Simulation summary

Task: estimate the GFN1-xTB (tight binding) result for W2MoSnS8 in P-6m2 (remark: doubtful: it relaxed to a cell whose proportions differ from the given one's by over 8%).
Answer: atomic volume 17.1 Å3/atom

Task: estimate the PBEsol result for hexagonal BaAgBi in P63/mmc (at 1.5 GPa).
Answer: atomic volume 30.9 Å3/atom
Experimentally, BaAgBi (P63/mmc) at ambient pressure has a volume of 32.17 Å³/atom (293 K, diffraction).

Task: estimate the optB88-vdW result for monoclinic PtSSe in C2/m ((010) in-plane biaxial strain of +1.5%).
Answer: atomic volume 21.1 Å3/atom

Task: estimate the PBEsol result for hexagonal Ga2AlN3 in P63mc.
Answer: atomic volume 11.2 Å3/atom

Q: What does PBE give for tetragonal Cu3VO4 (copper(I) vanadate) in I-42m (at 4 GPa)?
A: The atomic volume is 11.6 Å3/atom.

Task: estimate the PBEsol result for TiNbCo3Al3 in R-3m.
Answer: atomic volume 13.2 Å3/atom

Q: What does PET-MAD-S 1.6 (machine-learned potential) give for orthorhombic HfP2S6 in Fdd2?
A: The atomic volume is 27.5 Å3/atom.

Task: estimate the rev-vdW-DF2 result for orthorhombic AlBN2 in Pmma.
Answer: atomic volume 11.7 Å3/atom

Q: What does PBE+D3(BJ) give for triclinic Zr2Br5Cl3 in P1 ((010) in-plane biaxial strain of -2.4%)?
A: The atomic volume is 29.7 Å3/atom.

Q: What does MEAM (force field) give for orthorhombic Co5Cu3 in Fmm2 ((010) in-plane biaxial strain of -1.5%)?
A: The atomic volume is 11.4 Å3/atom.

Q: What does PET-OMat-S (machine-learned potential) give for monoclinic Mg3Cd3Zn2S8 in C2/m (at 1.5 GPa)?
A: The atomic volume is 18.4 Å3/atom.

Task: estimate the PBEsol result for rhombohedral AgMn4O8 in R-3m.
Answer: atomic volume 12.1 Å3/atom

Q: What does PBEsol give for MgCdCu2O4 in Pm?
A: The atomic volume is 12.3 Å3/atom.

Task: estimate the r²SCAN result for cubic Ti4Co7Ge6 in Im-3m (at 3 GPa).
Answer: atomic volume 12.7 Å3/atom

Q: What does PBE give for Tm2NiAu4In4 in P4/mmm?
A: The atomic volume is 22.0 Å3/atom.

Task: estimate the PET-OMAD-S (machine-learned potential) result for Nb3AsP2 in Cm (Cm order with 42% unlike pairs).
Answer: atomic volume 16.1 Å3/atom

Q: What does r²SCAN give for tetragonal TiNb2N3 in P4/mmm?
A: The atomic volume is 10.6 Å3/atom.

Q: What does PET-OMat-S (machine-learned potential) give for orthorhombic NbCoAl in Amm2 (-0.5% strain applied along the [010] axis)?
A: The atomic volume is 14.1 Å3/atom.

Q: What does PBEsol give for monoclinic TlTi5S8 in C2/m ((001) in-plane biaxial strain of +1.2%)?
A: The atomic volume is 18.1 Å3/atom.

Task: estimate the GFN1-xTB (tight binding) result for monoclinic Ga2PAs in Cm (+0.8% strain applied along the [001] axis).
Answer: atomic volume 23.3 Å3/atom

Task: estimate the PBE result for cubic ZnHfF6 in Fm-3m ((110) in-plane biaxial strain of -2.4%).
Answer: atomic volume 16.4 Å3/atom

Task: estimate the PBEsol result for vacancy-ordered double perovskite cesium hafnium iodide.
Answer: atomic volume 42.5 Å3/atom
Measurements on it find a volume of 43.46 Å³/atom (diffraction).

Task: estimate the PBEsol result for monoclinic InCuO in C2/c (at 4 GPa).
Answer: atomic volume 16.3 Å3/atom

Task: estimate the PBEsol result for YScSi2O7 in C2/m (C2 order with 67% unlike pairs).
Answer: atomic volume 12.1 Å3/atom